With r2SCAN+rVV10, we obtain for C14 Laves phase BaMg2 a density of 3.08 g/cm³, an energy above competing phases of -29 meV/atom, a cohesive energy of 2.05 eV/atom and a states at Fermi level of 0.78 per eV per atom.
Calculations on Sb4SiSe4 (space group P-3m1) with r2SCAN+rVV10 yield a net magnetic moment of 0.0 μB per atom.
With DFT-HSE06, we obtain for barium yttrium aluminum oxide (Ba6Y2Al4O15) (space group P2/c) a calculated band gap of 5.5 eV.
Calculations on Al16Ti7NbO40 (space group Fmm2) with DFT-r2SCAN yield a shear modulus of 101 GPa and a Young's modulus of 259 GPa.
Calculations on Sc3CuGa2 intermetallic (space group P-3m1) with DFT-r2SCAN yield a density of 5.15 g/cm³, an energy above competing phases of 32 meV/atom, a cohesive energy of 4.15 eV/atom and a states at Fermi level of 0.64 per eV per atom.
With DFT-r2SCAN, we obtain for CaMn4O8 (space group P-1) a density of 3.95 g/cm³, an energy above competing phases of 44 meV/atom and a cohesive energy of 5.15 eV/atom.
Measurements on MnGa2S4 (C2/c) find a volume of 20.77 Å³/atom (diffraction). Calculations on manganese thiogallate (space group I-4) with r2SCANh yield a volume of 22 Å³ per atom.
With DFT-r2SCAN, we obtain for calcium tin iridium oxide (Ca7Sn16IrO32) (space group P1) a bulk modulus of 78 GPa.
As measured, Cu2Nb8O21 (C2/m) has a band gap of 1.65 eV (powder, UV-vis diffuse reflectance). Calculations on copper niobium oxide (Cu2Nb8O21) (space group C2/m) with DFT-HSE06 yield a calculated band gap of 2.1 eV.
In experiments on Ba2OTe (P4/nmm), the optical gap is 2.93 eV (for light polarised perpendicular to c, at an unstated temperature, by optical absorption, on a thin flake of a single crystal). With DD-r2SCANH with spin-orbit coupling, we obtain for Ba2OTe (space group P4/nmm) a calculated band gap of 3.1 eV.
Calculations on erbium bismuth oxide (ErBiO3) (space group Ibca) (spin polarisation off) with DFT-r2SCAN yield a density of 8.96 g/cm³.
With DFT-r2SCAN, we obtain for La3CuGeS7 (space group P63) a formation energy of -1.8 eV per atom.
With DFT-r2SCAN, we obtain for SrZr2Rh3 intermetallic (space group P4/mmm) a density of 8.14 g/cm³, a cohesive energy of 5.61 eV/atom and a states at Fermi level of 0.489 per eV per atom.
With r2SCAN+D4, we obtain for scandium selenide (ScSe3) (space group Cmcm) a bulk modulus of 57 GPa.
With HSE06 (on a learned potential's structures, which DFT didn't relax again where its forces were small, with any size correction from that potential's own relaxations, and in HSE06's lattice), we obtain for rhombohedral bismuth ferrite (space group R3c) a migration barrier for interstitial Cu along the easiest path, by HSE06 of 0.842 eV.
Calculations on ordered Cs2K0.5Li0.5GaF6 (space group R-3m) with r2SCAN+rVV10 yield a density of 4.59 g/cm³, an energy above competing phases of -5 meV/atom and a cohesive energy of 4.26 eV/atom.
Calculations on tungsten iridium carbide (W15IrC16) (space group Fmm2) with DFT-r2SCAN yield a density of 15.69 g/cm³, an energy above competing phases of 70 meV/atom, a cohesive energy of 7.87 eV/atom and a states at Fermi level of 0.15 per eV per atom.
With DFT-r2SCAN, we obtain for Li7Pd5 (space group C2/m) a formation energy of -0.3 eV per atom.
In the lab, ScIr (Pm-3m) shows a volume of 16.48 Å³/atom (diffraction). Calculations on B2 ScIr (space group Pm-3m) with DFT-PBEsol yield a volume of 16 Å³ per atom.
With r2SCAN+rVV10, we obtain for Sc2Mg intermetallic (space group Cmcm) an elongation of the equilibrium shape of 1.03, a flatness of the equilibrium shape of 1.16, a share of the equilibrium shape on its main form of face of 38 %, a mean surface energy of the equilibrium shape of 1.212 J/m², a formation energy of a 5 nm particle of 0.209 eV per atom and a sphericity of the equilibrium shape of 0.94.
With DFT-HSE06, we obtain for ordered Bi2Te0.5S2.5 (space group C2/m) a calculated least direct gap of 1.02 eV.
Calculations on barium nickel oxide (Ba3NiO5) (space group I4/mcm) with DFT-r2SCAN yield a bulk modulus of 78 GPa.
Calculations on the (211) surface plane of actinium aluminum oxide (AcAlO3) (space group Pm-3m) with the study of adsorption in HSE06 (starting from r2SCAN's structures) yield an adsorption energy of F by HSE06 of 0.33 eV.
Calculations on the (10-14) surface of TiMoC2 (space group R-3m) with RPBE yield an adsorption energy of H by RPBE of 0.07 eV, an adsorption energy of N by RPBE of -0.11 eV and an adsorption energy of H less that of N by RPBE of 0.18 eV.
Calculations on gadolinium antimonide (Gd5Sb3) (space group P63/mcm) with r2SCAN+rVV10 yield a net magnetic moment of 4.8 μB per atom.
With DFT-r2SCAN, we obtain for the (301) surface plane of gadolinium ruthenium tin antimonide (GdRu4Sn4Sb2) (space group I-42m) a surface energy of 1.4 J/m².
Calculations on Br at an interstitial site (Br_i) in BeCdGe2As4 (space group I-4) with r2SCAN, against HSE06's band edges yield a defect's donor level, below the conduction-band bottom of 0.32 eV, a defect's acceptor level, above the valence-band top of 0.87 eV and a defect's deepest level, from the nearer band edge of 0.32 eV.
With HSE06, as a correction to r2SCAN+rVV10, we obtain for the (101) surface plane of ordered Na2Se0.5S0.5 (space group P4/mmm) an ionisation energy by HSE06 of 4.47 eV and an electron affinity by HSE06 at the most stable face of 1.04 eV.
Calculations on Sr2Pt2Al intermetallic (space group C2/c) with DFT-r2SCAN yield a formation energy of -1.0 eV per atom.
Calculations on hafnium zirconium nitride (Hf2Zr6N) (space group P-3m1) with DFT-r2SCAN yield a density of 8.03 g/cm³, an energy above competing phases of 32 meV/atom, a cohesive energy of 6.19 eV/atom and a states at Fermi level of 0.62 per eV per atom.
With HSE06+D3, we obtain for Yb3Ga5O12 garnet (remark: the magnetic order is undecided) a net magnetic moment of 0.0 μB per atom.
Calculations on K4As2Se5 (space group P21/c) with DFT-r2SCAN yield a volume of 33 Å³ per atom.